First-principles data

formula, space group, system, method, remark, result, experimental value
O₈PbZr₃, "C222, orthorhombic", -, AM05, -, computed bandgap 2.76 eV, -
Na₂NbO₆Ta, "Imm2, orthorhombic", -, PBEsol, -, lowest ω_opt(Γ) (< 0 if imaginary) -115.6 1/cm; mean high-frequency relative permittivity 5.242; zero-frequency electronic refractive index (directional average) 2.289, -
tetragonal zircon BiO₄V, -, -, PET-OMAD-S (machine-learned potential), -, mean atomic volume 14.2 A^3/atom, volume = 14.63 Å³/atom (diffraction)
wurtzite BeO, P63mc, +1% biaxial strain in the (10-10) plane, WC, -, mean atomic volume 7.0 A^3/atom, unstrained BeO (P63mc): volume = 6.90 Å³/atom (diffraction)
Cs₄S₅Se, "Cm, monoclinic", -, PBEsol, doubtful, mean high-frequency relative permittivity 4.429; zero-frequency electronic refractive index (directional average) 2.105, -
NaAlSbH, R3m, -, r2SCAN, doubtful, mh* (harmonic average over directions) 0.268 m₀, -
AgNaTe, "Cmme, orthorhombic", -, MACE-MPA-0 (machine-learned potential), doubtful: it relaxed to a cell whose proportions differ from the given one's by over 8%; without LO-TO splitting, highest-frequency Γ mode without LO–TO splitting 205 1/cm, -
CN₃Ta₃W, "Pm, monoclinic", -, v2-sregTM, -, density of states within about 0.2 eV of the Fermi energy 0.054 states/eV per atom, -
C₄Si₃Ti, "P4̄m2, tetragonal", -, HSE06, -, heat of formation -0.21 eV atom⁻¹, -
HgMgP₄Si₂, "I4̄, tetragonal", -, r2SCAN, -, K0 83 GPa, -
NbPt₂S₂Se₄, "P3m1, trigonal", -, rVV10, -, lowest ω_opt(Γ) (< 0 if imaginary) 25.41 1/cm, -
Sc3Pt2Sn3, P-62m, -, PET-OMat-S (machine-learned potential), without LO-TO splitting, highest-frequency Γ mode without LO–TO splitting 229 1/cm, -
PRuSr, "P4/nmm, tetragonal", -2.4% biaxial strain in the (001) plane, HSE06, without LO-TO splitting, highest-frequency Γ mode without LO–TO splitting 395 1/cm, -
AlAu₅, "P4/mmm, tetragonal", -, r2SCAN, doubtful, "ħω_p,c 6.359 eV", -
I₆Na₂PbSr, "R3, rhombohedral", -, PET-OMat-S (machine-learned potential), -, GH 5.58 GPa; VRH-averaged elastic modulus E 14.80 GPa; C11 20.67 GPa; C12 10.20 GPa; C13 11.47 GPa; C33 20.98 GPa, -
SrCr2C2, I4/mmm, +0.5% biaxial strain in the (001) plane, PET-OMat-S (machine-learned potential), without LO-TO splitting, highest-frequency Γ mode without LO–TO splitting 585 1/cm, -
As₄Cd₂GeSn, "I4̄2m, tetragonal", -, LAK, -, density of states within about 0.4 eV of the Fermi energy 0.084 states/eV per atom, -
TaNb4Mo, Cmmm, -, PBEsol, -, mean atomic volume 17.1 A^3/atom, -
InPt₂Te₃, "P3̄m1, trigonal", -, HSE06, -, density of states within about 0.2 eV of the Fermi energy 0.381 states/eV per atom, -
Si₂TaTi, "P2/m, monoclinic", on the lattice of TiTaAl2, HSE06, -, density of states within about 0.2 eV of the Fermi energy 0.648 states/eV per atom; mean Fermi speed 4.978 10⁵ m/s, -
In3B2As4Sb, R3m, -, r2SCAN, doubtful, density of states within about 0.2 eV of the Fermi energy 0.037 states/eV per atom, -
GePdTi, "P6̄2m, hexagonal", +0.5% uniaxial strain along [11-20], N12, -, density of states within about 0.2 eV of the Fermi energy 0.488 states/eV per atom; total energy per atom referenced to zero strain 0.150 meV/atom; σ_uniaxial (tensile > 0) 0.809 GPa, -
Al₂As₃Ga₂P, "Cm, monoclinic", -, PBEsol, -, mean atomic volume 22.1 A^3/atom, -
BaCuIrNi, "R3m, rhombohedral", +0.8% biaxial strain in the (0001) plane, PBEsol, -, lowest ω_opt(Γ) (< 0 if imaginary) 47.72 1/cm, -
B19 PtV, -, -, v2-sregTM, -, density of states within about 0.2 eV of the Fermi energy 1.004 states/eV per atom; mean Fermi speed 3.160 10⁵ m/s, -
AlGeSc, "Cmcm, orthorhombic", -, PBEsol, -, electron-phonon resistivity at 300 K 21.5 μΩ cm, -
AlGaInN₃, "Cmc2₁, orthorhombic", -, PBE0, -, computed direct band gap 3.303 eV, -
MgZnO2, P-4m2, at 4.5 GPa, r2SCAN, -, mean atomic volume 11.5 A^3/atom, -
GeScZn₂, "P4/mmm, tetragonal", -, r²SCAN+SOC, -, density of states within about 0.2 eV of the Fermi energy 0.262 states/eV per atom; mean Fermi speed 9.080 10⁵ m/s, -
LaNbRu₃Ta, "I4/mmm, tetragonal", -, HSE03, doubtful: the cell and its end members may not have kept one structure, mixing energy relative to LaNb₂Ru₃ and LaTa₂Ru₃ in the P4/mmm structure 0.265 meV/atom, -
Ca₂GeO₄, "Ama2, orthorhombic", -, PBEsol, -, mean atomic volume 13.2 A^3/atom, "Ca2GeO4 (Pnma): volume = 14.46 Å³/atom (295 K, diffraction)"
Sc2Se3, R-3m, -, r²SCAN+rVV10, -, heat of formation -1.91 eV atom⁻¹, -